{"formula": "ordered Sc0.5In0.25Al0.25N", "sg": "No. 47", "xc": "PBEsol", "bulk modulus B [GPa]": 209}
{"formula": "In4P2AsSb", "sg": "Cm", "xc": "PBEsol", "bulk modulus B [GPa]": 56}
{"formula": "L12 PdNi3", "xc": "PBE", "bulk modulus B [GPa]": 185}
{"formula": "CdHgTe2", "sg": "P3m1", "xc": "PBEsol", "bulk modulus B [GPa]": 42}
{"formula": "Ga2TeS", "sg": "R-3m", "xc": "LDA", "bulk modulus B [GPa]": 67}
{"formula": "ordered Cd0.5Zn0.5Te", "sg": "No. 160", "xc": "PET-MAD-S 1.6 (machine-learned potential)", "bulk modulus B [GPa]": 42}
{"formula": "AlGa2In3Sb6", "sg": "No. 21", "xc": "PBEsol", "bulk modulus B [GPa]": 46}
{"formula": "Co3PdSi4", "sg": "R3", "xc": "SevenNet-l3i5 (machine-learned potential)", "bulk modulus B [GPa]": 216}
{"formula": "ordered Ge2.5Si0.5N4", "sg": "No. 216", "xc": "PET-MAD-S 1.6 (machine-learned potential)", "bulk modulus B [GPa]": 255}
{"formula": "cubic Laves phase V2Zr", "xc": "PBE", "bulk modulus B [GPa]": 140, "observed": "bulk modulus = 135.1 GPa (resonant ultrasound spectroscopy)"}
{"formula": "Al2YbYO6", "sg": "No. 164", "xc": "PBEsol", "bulk modulus B [GPa]": 191}
{"formula": "half-Heusler NiTiSi", "xc": "PBE", "bulk modulus B [GPa]": 159}